Calculated properties

## BeMg3S3Se (R3m, No. 160)
DFT (r2SCAN) results
static dielectric constant ε0: 8

## TaCuGa2 intermetallic (P4/mmm, No. 123)
DFT (PBEsol) results
volume per atom: 14 A^3/atom

## Cs2ZrCl6 (P-3m1), +1% uniaxial strain along [1-100]
HSE12+SOC results
lowest zone-center optical phonon frequency (negative if imaginary): 34.96 cm^-1

## Ti3In intermetallic (Pm-3m, No. 221)
DFT-LDA results
remark: doubtful: it includes the strain energy of another functional's geometry
formation energy from the elements: -0.2 eV atom⁻¹

## magnesium zinc mercury chloride (MgZnHgCl6) (Cm, No. 8)
r2SCAN+D3(BJ) results
remark: doubtful
directionally averaged hole effective mass (harmonic mean): 1.221 m₀

## Al2AsP (P3m1, No. 156), -1.5% uniaxial deformation along [0001]
hybrid DFT (HSE06) results
calculated bandgap energy: 2.4 eV

## BaPdCuGa intermetallic (R3m, No. 160), biaxially strained by +3% in the (0001) plane
PET-OMAD-S (machine-learned potential) results
strain-induced change in total energy: 16.58 meV atom⁻¹
average in-plane normal stress (+ tensile, − compressive): 3.842 GPa

## lithium gallium vanadium oxide (Li2GaVO4) (I-4, No. 82)
HSEsol results
G_VRH: 39.61 GPa
E_Hill: 104.3 GPa
stiffness matrix element C11: 110.8 GPa
stiffness matrix element C12: 76.09 GPa
stiffness matrix element C13: 87.63 GPa
stiffness matrix element C33: 144.0 GPa

## magnesium cadmium zinc oxide (Mg2CdZnO4) (P-4m2, No. 115), biaxially strained by +3% in the (001) plane, cell otherwise fixed
hybrid DFT (HSE06) results
calculated direct band gap: 2.776 eV

## Ga2AlBN4 (R3m)
DFT (PBEsol) results
lowest zone-center optical phonon frequency (negative if imaginary): 102.7 cm^-1
direction-averaged optical dielectric constant: 5.380
n∞ (orientational average): 2.320
optical birefringence (extraordinary minus ordinary): -0.011

## Ca5Se4Te (I4/m, No. 87)
WC results
remark: doubtful
average electron effective mass: 0.36 m₀

## lanthanum iron germanide (LaFeGe3) (I4mm, No. 107), biaxially strained by -0.75% in the (001) plane
SevenNet-0 (machine-learned potential) results
volume per atom: 19 A^3/atom
experiment: unstrained LaFeGe3 (I4mm): volume 19.01 Å³/atom (295 K, diffraction)

## strontium lithium magnesium phosphide (Sr3Li2Mg2P4) (P-3m1, No. 164)
hybrid DFT (HSE06) results
stiffness matrix element C13: 25.89 GPa
stiffness matrix element C33: 89.39 GPa
stiffness matrix element C44: 43.21 GPa
Voigt-Reuss-Hill Poisson ratio ν_VRH: 0.185
longitudinal sound velocity vl (polycrystalline): 5.985 km/s
transverse elastic wave velocity in the polycrystal: 3.721 km/s

## strontium calcium aluminum oxide (SrCaAl4O8) (F-43m, No. 216)
DFT (r2SCAN) results
directionally averaged hole effective mass (harmonic mean): 2.455 m₀

## strontium hafnium oxide (Sr2Hf3O8) (C2/m, No. 12), external pressure of 3 GPa
HISS+SOC results
calculated bandgap energy: 6.8 eV

## cerium iridium silicide (CeIrSi3) (I4mm, No. 107)
DFT (r2SCAN) results
remark: doubtful
lowest zone-center optical phonon frequency (negative if imaginary): 112.4 cm^-1

## Ti2N (P-3m1)
MACE-MPA-0 (machine-learned potential) results
formation energy from the elements: -1.3 eV atom⁻¹
experiment: Ti2N (P42/mnm): formation enthalpy -397.4 kJ/mol, or -1.373 eV/atom (handbook value quoted as experimental)

## C3Si2Ta (P3m1, No. 156), +2% uniaxial deformation along [0001]
DFT (r2SCAN) results
lowest zone-center optical phonon frequency (negative if imaginary): 97.36 cm^-1

## cesium gold lithium arsenide (Cs4AuLiAs2) (C2/m, No. 12)
hybrid DFT (HSE06) results
calculated bandgap energy: 1.7 eV

## MnFeAgAl3 intermetallic (I4/mmm, No. 139)
N12 results
electronic DOS in a window of about ±0.4 eV centered on the Fermi energy: 0.762 states/eV per atom
degree of spin polarisation around EF: -57.70 %
maximum local spin moment: 1.390 μB

## TaTiCo4Al4 (Cmmm)
rVV10+SOC results
magnetic moment: 0.5 μB per atom

## Ca2Hg2SiGe (P-6m2)
hybrid DFT (HSE06) results
lowest zone-center optical phonon frequency (negative if imaginary): -60.99 cm^-1

## cesium sodium titanium telluride (Cs2Na2TiTe4) (C222, No. 21)
MS2 results
calculated bandgap energy: 1.6 eV

## Be2STe (I-42d, No. 122), biaxially strained by +3.6% in the (001) plane
GAM results
remark: without LO-TO splitting
highest phonon wavenumber at q = 0 (without LO–TO splitting): 536 cm^-1